Cu2LiSb2 [I4/mmm] was studied in DFT (PBEsol) (remark: without LO-TO splitting), where its ω_max(Γ) equals 194 cm-1. Within PBEsol+D3(BJ), wurtzite ZnSe [P6_3mc] (ε_biax = -1.5% in the (10-10) plane) (remark: without LO-TO splitting) is found to have an ω_max(Γ) of 236 cm-1. When unstrained ZnSe (zincblende, F-43m) is measured, the highest zone-centre phonon is 207 cm⁻¹ (Raman scattering). Within GFN1-xTB (tight binding), B4N2PAs [P3m1] (12 GPa) (remark: without LO-TO splitting) is found to have an ω_max(Γ) of 1027 cm-1. Within PET-MAD-S 1.6 (machine-learned potential), Zn5STe4 [R3m] (strained +2.25% in shear between [11-20] and [0001]) (remark: without LO-TO splitting) is found to have an ω_max(Γ) of 305 cm-1. PdRuSc2 [P4/mmm] (using the Sc2RuNi cell parameters) was studied in PET-OMat-S (machine-learned potential) (remark: without LO-TO splitting), where its ω_max(Γ) equals 345 cm-1. Mg2SrO3 [P-3m1] was studied in PET-OMAD-S (machine-learned potential) (remark: without LO-TO splitting), where its ω_max(Γ) equals 576 cm-1. Al2ZnRhSr [I4mm] was studied in HSE06 hybrid DFT (remark: without LO-TO splitting), where its ω_max(Γ) equals 305 cm-1. ScHfNi [P4/nmm] was studied in PET-OMat-S (machine-learned potential) (remark: without LO-TO splitting), where its ω_max(Γ) equals 247 cm-1. Within DFT (PBEsol), Sc4PAsBi2 [P2/m] (1.5 GPa) (remark: without LO-TO splitting) is found to have an ω_max(Γ) of 310 cm-1. Within DFT (PBEsol), SnNi3 [P6_3/mmc] (ε_biax = -0.8% in the (10-10) plane) (remark: without LO-TO splitting) is found to have an ω_max(Γ) of 284 cm-1. Al2GaPAs2 [I-4m2] was studied in GFN1-xTB (tight binding) (remark: without LO-TO splitting), where its ω_max(Γ) equals 389 cm-1. Within PET-MAD-S 1.6 (machine-learned potential), GaScN2 [P3m1] (-4.5% axial strain in the [1-100] direction) (remark: without LO-TO splitting) is found to have an ω_max(Γ) of 659 cm-1. ScZrN2 [P4/mmm] (-1% uniaxial strain along [110]) was studied in HSE06 hybrid DFT (remark: without LO-TO splitting), where its ω_max(Γ) equals 546 cm-1. Within r2SCAN meta-GGA, LiCd2InS4 [I-42m] (remark: without LO-TO splitting) is found to have an ω_max(Γ) of 351 cm-1. Within HSE06 hybrid DFT, BiNiLa [F-43m] (strained +1.2% in shear between [001] and [110]) (remark: without LO-TO splitting) is found to have an ω_max(Γ) of 141 cm-1. Within HISS, Ti3C2V [P63/mmc] (remark: without LO-TO splitting) is found to have an ω_max(Γ) of 725 cm-1.